DFT results

Within r2SCAN, CdSO4 (Cmcm) is found to have a density of 4.385 g/cm³, a mean distance to the nearest neighbour of 1.604 Å, a lattice constant a of 5.347 Å, a lattice constant b of 8.217 Å, a lattice constant c of 7.188 Å and a mean distance from the Cd site to its 6 nearest neighbours of 2.305 Å. Experimentally, CdSO4 (orthorhombic, Pmn21) has a density of 4.691 g/cm³. Rb<sub>2</sub>CsP (Fm-3m, cubic) was studied in r2SCAN, where its lowest optical phonon at the zone centre (negative if imaginary) equals 60.58 cm⁻¹. Within PBEsol, Ti<sub>2</sub>LaKO<sub>6</sub> (Imm2, orthorhombic) is found to have a lowest optical phonon at the zone centre (negative if imaginary) of -83.14 cm⁻¹, a mean electronic relative permittivity of 6.592 and a long-wavelength refractive index (mean over directions) of 2.567. Within r2SCAN, Sb<sub>3</sub>Se<sub>2</sub> (R-3m, rhombohedral) (biaxial ε<sub>∥</sub> = -3.6%, (0001) plane) (remark: doubtful) is found to have a longest distance from Se to its first shell of neighbours of 3.480 Å. Within r2SCAN, quartz-type germanium(IV) oxide (+0.8% uniaxial strain parallel to [1-100]) is found to have a lowest optical phonon at the zone centre (negative if imaginary) of 119.3 cm⁻¹, a mean electronic relative permittivity of 2.942 and a long-wavelength refractive index (mean over directions) of 1.715. Experimentally, unstrained GeO2 (P42/mnm) has an electronic permittivity of 4.1 (in the basal plane). Experimentally, unstrained GeO2 (quartz, P3121) has a refractive index of 1.735. Cd<sub>2</sub>GeSiN<sub>4</sub> (I-4, tetragonal) (fixed Zn<sub>2</sub>GeSiN<sub>4</sub> cell) was studied in PBEsol+U, where its calculated band gap equals 1.98 eV. Within PET-OMat-S (machine-learned potential), Sn<sub>3</sub>CoFeSi (C2, monoclinic) is found to have a shear modulus (Hill average) of 55.99 GPa, a Young's modulus (Hill average) of 142.3 GPa, a highest zone-centre vibration of the computed cell of 255.7 cm⁻¹, an energy of mixing from FeCoSn4 and FeCoSi4 in the I422 structure of 123.2 meV/atom, a Poisson's ratio (Hill average) of 0.271 and a longitudinal speed of sound in a polycrystal of 4.696 km/s. Within LDA, ordered Sc<sub>0.5</sub>In<sub>0.5</sub>N (Cm, monoclinic) (remark: doubtful: it includes the strain energy of another functional's geometry) is found to have an energy of formation of -1.09 eV per atom. GaAg<sub>2</sub>SrGe (I4mm, tetragonal) was studied in r2SCAN, where its density of states within about 0.2 eV of the Fermi level equals 0.377 states/eV per atom, its shear modulus (Hill average) equals 31.45 GPa, its Young's modulus (Hill average) equals 81.53 GPa, its elastic constant C11 equals 118.9 GPa, its elastic constant C12 equals 20.84 GPa and its elastic constant C13 equals 54.37 GPa. Mo<sub>3</sub>TiCN<sub>3</sub> (P3m1, trigonal) was studied in PBEsol, where its volume equals 9.8 Å³ per atom. Within r2SCAN, ScLiC (F-43m, cubic) (+1% uniaxial strain parallel to [111]) is found to have an energy relative to the unstrained cell of 0.429 meV/atom and a uniaxial stress, positive in tension of 1.226 GPa. Within MS1, BAl<sub>2</sub>N<sub>3</sub> (Cc, monoclinic) is found to have a volume of 8.8 Å³ per atom. Within r2SCAN+D3(BJ)-ATM, ZrBa<sub>6</sub>Se<sub>5</sub>S<sub>3</sub> (Fmm2, orthorhombic) is found to have a mean electronic relative permittivity of 4.666 and a long-wavelength refractive index (mean over directions) of 2.160. Within rVV10, NbMoVS<sub>6</sub> (Cm, monoclinic) (biaxial ε<sub>∥</sub> = +2%, (001) plane) is found to have a lowest optical phonon at the zone centre (negative if imaginary) of 110.8 cm⁻¹. Within PBEsol, AuMgBa<sub>2</sub> (Amm2, orthorhombic) is found to have a density of states within about 0.2 eV of the Fermi level of 0.729 states/eV per atom, a mean Fermi velocity of 3.513 10⁵ m/s, a shear modulus (Hill average) of 8.04 GPa, a Young's modulus (Hill average) of 21.33 GPa, a Drude plasma energy (mean over directions) of 2.833 eV and a resistivity times mean free path, ρλ (mean over directions) of 26.18 10⁻¹⁶ Ω m². Within r2SCAN, ScRhPdCu (Pmmm) is found to have an electron-phonon coupling constant λ of 0.231 and an electrons' mean free path at 300 K of 10.02 nm. Zn<sub>3</sub>MnTe<sub>4</sub> (P-42m, tetragonal) (biaxial ε<sub>∥</sub> = +1.6%, (110) plane) was studied in revM11, where its calculated band gap equals 6.25 eV. GdNaSe<sub>2</sub> (R-3m, rhombohedral) (biaxial ε<sub>∥</sub> = -1.6%, (0001) plane) was studied in r2SCAN, where its largest spin moment on one atom equals 7.019 μB, its energy relative to the unstrained cell equals 4.268 meV/atom and its mean in-plane stress, positive in tension equals -1.673 GPa. GaGe2P (I-42d) was studied in r2SCAN+SOC, where its mean electron mass equals 0.15 electron masses. Si<sub>4</sub>GePt<sub>3</sub> (R3, rhombohedral) was studied in HSE06, where its calculated band gap equals 0.00 eV. ordered HgS0.2Se0.2Te0.6 (R3m) (under uniaxial strain of +2% in the [0001] direction, other dimensions fixed) was studied in r2SCAN, where its mean distance to the nearest neighbour equals 2.728 Å, its shortest distance from S to its first shell of neighbours equals 2.570 Å and its longest distance from S to its first shell of neighbours equals 2.704 Å. Within optPBE-vdW, CdNaCs<sub>2</sub>F<sub>6</sub> (Fm-3m, cubic) (under 4 GPa pressure) (remark: without LO-TO splitting) is found to have a top optical phonon of 413 cm⁻¹. Hf2AlN MAX phase (P63/mmc) was studied in MACE-MPA-0 (machine-learned potential), where its bulk modulus equals 148 GPa. Within HISS, rutile SnO2 (P42/mnm) (+3.6% biaxial strain in the (110) plane, other dimensions held) is found to have a calculated smallest direct gap of 3.074 eV. Experimentally, unstrained SnO2 (rutile, P42/mnm) has a band gap of 3.54 eV (298 K, direct).